| formula | symmetry | system | functional | remark | result | expt. |
|---|---|---|---|---|---|---|
| La2FeAlO6 | R-3, #148 | - | r2SCAN+U | - | density 6.55 g/cm³; energy above competing phases 21 meV/atom | - |
| GaPO4 | Cmmm | - | r²SCAN | - | magnetic moment 0.00 μB/atom | - |
| Nb3WC4 | R-3m, #166 | - | r²SCAN | - | magnetic moment 0.00 μB/atom | - |
| La2CoTiS5 | P21/c, #14 | - | r2SCAN+rVV10 | - | largest atomic moment 1.72 μB; magnetisation 0.00 T | - |
| Zn2Ti3O8 | Cmce | - | DD-RSH-CAM with spin-orbit coupling | - | computed excess of the least direct gap over the band gap by DD-RSH-CAM 0.00 eV | - |
| Sr2SnWO6 | P-1, #2 | - | r2SCAN+rVV10 | - | formation energy -2.68 eV/atom | - |
| Mg2Sc2Te5 | C2/m, #12 | - | r2SCAN+rVV10 | - | magnetic moment 0.00 μB/atom | - |
| La2In3N5 | Cmc21 | - | r²SCAN | - | formation energy -0.65 eV/atom | - |
| Mo3PN4 | R3m, #160 | - | r2SCAN+rVV10 | - | formation energy -0.62 eV/atom | - |
| Mn3ReN4 | P-43m | - | r²SCAN | - | gain of a non-collinear order over the lowest collinear one 18.6 meV per magnetic atom; gain of a non-collinear order with the crystal held 23.9 meV per magnetic atom; gain of a non-coplanar order over the lowest flat or collinear one 0.0 meV per magnetic atom; gain of the lowest order found, collinear or not, over the try's own 18.6 meV per magnetic atom; angle between the nearest spins that lie on no one line 120 °; net moment per magnetic atom with spins free to turn 0.00 μB | - |
| Mn2FeN2 | I4/mmm, #139 | - | r²SCAN | - | largest atomic moment 3.38 μB; magnetisation 0.00 T; size of the spin polarisation at Fermi level 0.00 %; lead of parallel spins over the best other order -211.1 meV per magnetic atom | - |
| Ag2RuCO2F6 | P-1, #2 | start: HSE06 | derived from spin-polarised G₀W₀@HSE06 | - | widening of HSE06's gap by G0W0 1.97 eV | - |
| AlSnTaO6 | P21212, #18 | - | r2SCAN+rVV10 | - | volume 10.6 Å³/atom | - |
| Ag3Ge2 | Imma | - | r²SCAN | - | magnetic moment 0.00 μB/atom | - |
| Nb6WBi | F4132, #210 | - | r²SCAN | - | magnetic moment 0.00 μB/atom | - |
| NaLiMgS2 | P3m1 | - | r2SCAN+rVV10 | - | shear modulus 25 GPa; Young's modulus 63 GPa | - |
| iron mononitride | P42/mmc, #131 | - | r²SCAN | - | spin polarisation of a current along its best direction 35 %; largest altermagnetic splitting 1.73 eV; mean altermagnetic splitting 0.612 eV; lead of the best altermagnetic order over the best other 1.2 meV per magnetic atom | - |
| C15 ScIr2 | Fd-3m, #227 | - | r²SCAN | - | formation energy -0.81 eV/atom | formation enthalpy -198.9 kJ/mol (powder, direct synthesis calorimetry) |
| CuGeP | Cc, #9 | - | r2SCAN+rVV10 | - | magnetic moment 0.00 μB/atom | - |
| SrYMnFeO6 | R3 | (01-12) surface | r2SCAN+U | may be polar | surface energy 1.37 J/m2 | - |
| YFe10Ge2 | Immm | - | r²SCAN | - | bulk modulus 143 GPa | - |
| Ga2HfO5 | Pbam | - | r²SCAN | - | volume 10.4 Å³/atom | - |
| W4Fe2Ge | Cmmm, #65 | - | r²SCAN | - | density 15.45 g/cm³; energy above competing phases 137 meV/atom; cohesive energy 6.33 eV/atom; states at Fermi level 0.55 per eV per atom | - |
| CoGeS4 | P1, #1 | - | r2SCAN+rVV10 | - | computed band gap 0.00 eV | - |